Simulation summary

HSE06 predicts that SmNi2P2 [No. 69] (under biaxial strain of +2% in the (001) plane) has a calculated band gap of 0.0 eV. HISS gives CoPt4Ni [No. 123] a magnetic moment of 0.8 Bohr magnetons per atom. PBEsol predicts that Sr2SiSe5 [Cm] has an average volume per atom of 27 A^3/atom. When HgS (P3221) is measured, the band gap is 2.0 eV. rVV10 gives cinnabar (HgS) a calculated band gap of 1.1 eV. PBEsol gives ScAgCuCd [No. 216] (keeping the ScAgCuIn lattice) (remark: without LO-TO splitting) a top zone-centre optical mode of 214 cm-1. BEEF-vdW gives W2MoC2Si [No. 8] a density of states within about 0.2 eV of the Fermi energy of 0.245 states/eV per atom. In the lab, unstrained CdSnP2 (chalcopyrite, I-42d) shows a band gap of 1.17 eV. HSE06 gives chalcopyrite CdSnP2 [I-42d] (+3% shear strain between [110] and [001]) a calculated Eg^dir of 1.092 eV, a total energy per atom referenced to zero strain of 3.168 meV atom⁻¹ and a shear stress σs of 1.327 GPa. LAK predicts that MgNbZnNi [No. 216] has a formation energy of 0.0 eV/atom. PBEsol predicts that CaMgPb [Pnma] has a Debye temperature from elastic constants of 246.1 K. PBEsol gives Ga2Al2Bi3Sb [No. 5] a vt (polycrystal) of 1.931 km s⁻¹ and a Debye temperature from elastic constants of 203.6 K. SG4 gives In2Ga2AsSb3 [Pmm2] a Debye temperature from elastic constants of 219.2 K. GFN1-xTB (tight binding) predicts that Be3ZnSe4 [P-43m] (+1% biaxial strain in the (110) plane) has a total energy per atom referenced to zero strain of 1.959 meV atom⁻¹ and an average in-plane stress (σxx + σyy)/2 (tensile > 0) of 1.650 GPa. PBEsol predicts that Cs2PbSeSO8 [No. 160] has a CBM effective mass of 0.78 m_0. DD-PBE0 gives Y3BiO4Se2 [No. 38] a calculated band gap of 2.6 eV. r2SCAN predicts that CdBeSSe [Pmn21] (+1.6% biaxial strain in the (001) plane) (remark: without LO-TO splitting) has a top zone-centre optical mode of 545 cm-1. GFN1-xTB (tight binding) gives hexagonal close-packed Ir (under biaxial strain of +1.2% in the (11-20) plane) a total energy per atom referenced to zero strain of 5.908 meV atom⁻¹ and an average in-plane stress (σxx + σyy)/2 (tensile > 0) of 4.585 GPa. r2SCAN gives Ni2CuAl [P4/mmm] (remark: without LO-TO splitting) a top zone-centre optical mode of 332 cm-1. PBEsol gives Cs2AgAuTiS4 [C222] an average volume per atom of 26 A^3/atom. LDA gives Y3Co2Ga [No. 123] a density of states within about 0.2 eV of the Fermi energy of 0.703 states/eV per atom and a largest on-site spin moment of 0.290 μ_B. PBEsol predicts that VAu4 [No. 139] (under biaxial strain of -3% in the (001) plane) has an average volume per atom of 16 A^3/atom. CHGNet 0.3.0+D3(BJ) (machine-learned potential) gives RbKZnSn [No. 11] (remark: doubtful: it relaxed to a cell whose proportions differ from the given one's by over 8%; without LO-TO splitting) a top zone-centre optical mode of 171 cm-1. HSE06 gives NaSr2CsCl6 [R3] (on the lattice of NaSr2TlCl6) a calculated Eg^dir of 6.517 eV. r2SCAN predicts that antiperovskite La3AlN has an average volume per atom of 26 A^3/atom. SCAN predicts that MgZn4Te5 [I-4m2] has a direction-averaged hole mass mh (harmonic mean) of 0.257 m_0. PET-MAD-S 1.6 (machine-learned potential) predicts that Ga2Al3P5 [No. 119] has an average volume per atom of 20 A^3/atom. SevenNet-0+D3(BJ) (machine-learned potential) gives Bi3SbS4Br4 [No. 1] (remark: without LO-TO splitting) a top zone-centre optical mode of 297 cm-1. PBEsol predicts that K2SrO2 [No. 164] has a min. optical phonon freq. at Γ (imag. as negative) of 93.81 cm-1. Experiment gives unstrained IrO2 (P42/mnm) a volume of 10.68 Å³/atom (diffraction). r2SCAN gives rutile-type IrO2 (uniaxial strain ∥ [110]: -1%) an average volume per atom of 11 A^3/atom. HSE06 gives W2Ru3Al3 [No. 187] (keeping the W2Ru3Ir3 lattice) a calculated band gap of 0.0 eV. LDA predicts that HfMoS3Te [No. 156] has a density of states within about 0.2 eV of the Fermi energy of 0.605 states/eV per atom. r2SCAN gives MoSiSb [I4mm] a volumetric mass density of 7.978 g/cc, an average distance from each atom to its closest neighbor of 2.667 Å, a cell length a of 3.365 Å, a unit cell dimension c of 9.037 Å and an average nearest-neighbor distance at the 10-coordinate Si site of 2.838 Å. SevenNet-0 (machine-learned potential) predicts that ZrSe [No. 186] has a formation energy of -0.8 eV/atom.